Simulation summary

Task: estimate the RPBE result for tetragonal ordered Sc0.5In0.5N in P4/mmm.
Answer: volume per atom 12.5 Å3/atom

Q: What does r2SCAN+D3(BJ)-ATM give for Al2Ga4P3As3 in P1 (-1% uniaxial strain along [010])?
A: The calculated band gap is 1.59 eV.

Task: estimate the LAK result for rhombohedral NaTi4BiO8 in R3m.
Answer: net magnetic moment μ 0.15 μB/atom

Q: What does r²SCAN give for rhombohedral SrSc2TiO6 in R32?
A: The volume per atom is 12.7 Å3/atom.

Q: What does PET-MAD-S 1.6 (machine-learned potential) give for rhombohedral NbRu11 in R32?
A: The formation energy per atom is -0.05 eV per atom.

Q: What does HSE06@PBE give for orthorhombic In2Ga2AlN5 in C2221?
A: The calculated smallest direct gap is 1.646 eV.

Task: estimate the GW (G0W0@PBE) result for trigonal TiSnS4 in P3m1.
Answer: calculated band gap 1.25 eV

In the lab, ZrO2 (cubic fluorite, Fm-3m) at ambient pressure shows a band gap of 5.8 eV (indirect).
Task: estimate the PBEsol result for cubic ZrO2 in Fm-3m (at 12 GPa).
Answer: calculated band gap 3.44 eV

Q: What does LDA give for trigonal ordered PtS0.5Se1.5 in P-3m1 (ordered P-3m1 structure with 25% unlike-atom pairs) (remark: doubtful: it includes the strain energy of another functional's geometry)?
A: The formation energy per atom is -0.40 eV per atom.

Task: estimate the PET-MAD-S 1.6 (machine-learned potential) result for PbSrF4 in R-3m (on the lattice of BaSrF4).
Answer: minimum optical phonon frequency ω_min at the Γ point (imaginary modes negative) 50.93 cm⁻¹

Task: estimate the PBE result for orthorhombic NbW2Mo2 in Fmmm ([100] axis strained uniaxially by +2%).
Answer: density of states within about 0.2 eV of the Fermi energy 0.492 states/eV per atom, strain energy 6.692 meV/atom and longitudinal stress in uniaxial tension (+) or compression (−) 6.801 GPa

Q: What does PBE give for cubic K3Sb (3 GPa) (remark: without LO-TO splitting)?
A: The highest optical phonon frequency at Γ is 136 cm⁻¹.

Task: estimate the LDA result for tetragonal Pb3C2Ge in I-4m2.
Answer: volume per atom 20.7 Å3/atom

Task: estimate the LDA result for hexagonal Mo3VTe8 in P-6m2.
Answer: net magnetic moment μ 0.06 μB/atom

Q: What does PBE give for monoclinic NaCrMoS4 in P2/m (remark: doubtful)?
A: The calculated band gap is 0.00 eV.

Task: estimate the optB86b-vdW result for monoclinic ordered W0.4Mo0.6 in C2/m.
Answer: density of states within about 0.2 eV of the Fermi energy 0.580 states/eV per atom

Q: What does LDA give for rhombohedral AlCu in R-3m?
A: The density of states within about 0.2 eV of the Fermi energy is 0.318 states/eV per atom.

Q: What does PBEsol give for trigonal Al6P5As in P3m1?
A: The minimum optical phonon frequency ω_min at the Γ point (imaginary modes negative) is 54.28 cm⁻¹ and the average high-frequency dielectric constant is 8.516.

Q: What does PBEsol give for tetragonal SnO2 in P42/nmc (in the ZrO2 lattice)?
A: The ⟨dNN⟩ is 2.050 Å and the mean bond length between the Sn site and its 4 nearest neighbours is 2.050 Å.

Q: What does PBEsol give for Sr2CaF6 in Immm (at 10 GPa)?
A: The minimum optical phonon frequency ω_min at the Γ point (imaginary modes negative) is 119.8 cm⁻¹ and the average high-frequency dielectric constant is 2.382.

Q: What does PBE give for rhombohedral ordered Sn0.5Ge0.5Se in R-3m (remark: without LO-TO splitting)?
A: The highest optical phonon frequency at Γ is 151 cm⁻¹.

Task: estimate the r²SCAN result for Ag2InSn in Cmmm (+2% biaxial strain in the (010) plane, other dimensions held).
Answer: ⟨dNN⟩ 3.125 Å, shortest Sn–neighbor distance in the first coordination shell 3.125 Å and maximum first-shell bond length around tin 3.218 Å

Q: What does rVV10 give for W2SeTe3 in P3m1?
A: The volume per atom is 25.2 Å3/atom.

Task: estimate the PET-OMat-S+D3(BJ) (machine-learned potential) result for hexagonal ordered AlSe0.5S0.5 in P-6m2 (-1.6% biaxial strain parallel to (0001)).
Answer: strain energy 4.752 meV/atom and average in-plane stress (tensile positive) -2.118 GPa

In the lab, La2Co2O3Se2 (I4/mmm) shows an ordered moment of 3.53 μB (for Co, neutron powder diffraction).
Task: estimate the PBEsol result for tetragonal La2Co2O3Se2 in I4/mmm (ferromagnetic configuration).
Answer: density of states within about 0.2 eV of the Fermi energy 0.601 states/eV per atom, spin polarization ratio near the Fermi energy -24.36 % and largest atomic spin magnetic moment 2.221 μ_B

Task: estimate the MACE-MPA-0 (machine-learned potential) result for La2FeAlO6 in P4/mmm (remark: without LO-TO splitting).
Answer: highest optical phonon frequency at Γ 592 cm⁻¹

In experiments on RuB2 (orthorhombic layered, puckered boron honeycomb, Pmmn), the band gap is 0 eV (metallic, no gap).
Task: estimate the r2SCAN+rVV10 result for ReB2-type RuB2.
Answer: calculated band gap 0.00 eV

Task: estimate the revPBE result for rhombohedral Sb2MnFeO6 in R3 (remark: not the ground state).
Answer: density of states within about 0.2 eV of the Fermi energy 0.416 states/eV per atom, spin polarization ratio near the Fermi energy -37.16 % and largest atomic spin magnetic moment 3.656 μ_B

Task: estimate the PBE result for monoclinic W3Ta5 in P2/m.
Answer: density of states within about 0.2 eV of the Fermi energy 0.795 states/eV per atom

Task: estimate the PBEsol result for Pb2TiRuO6 in I4/m (+1.6% uniaxial strain along [001], other dimensions held).
Answer: density of states within about 0.2 eV of the Fermi energy 0.305 states/eV per atom, spin polarization ratio near the Fermi energy -60.28 %, largest atomic spin magnetic moment 1.323 μ_B, strain energy 2.483 meV/atom and longitudinal stress in uniaxial tension (+) or compression (−) 4.606 GPa

Task: estimate the PBEsol result for Zn6S2Se3Te in Cm.
Answer: CBM effective mass 0.11 m_e

Task: estimate the PBEsol result for rhombohedral ordered AlP0.25As0.75 in R3m (+3% biaxial strain parallel to (0001)).
Answer: minimum optical phonon frequency ω_min at the Γ point (imaginary modes negative) 60.37 cm⁻¹, average high-frequency dielectric constant 9.526 and directionally averaged long-wavelength refractive index 3.086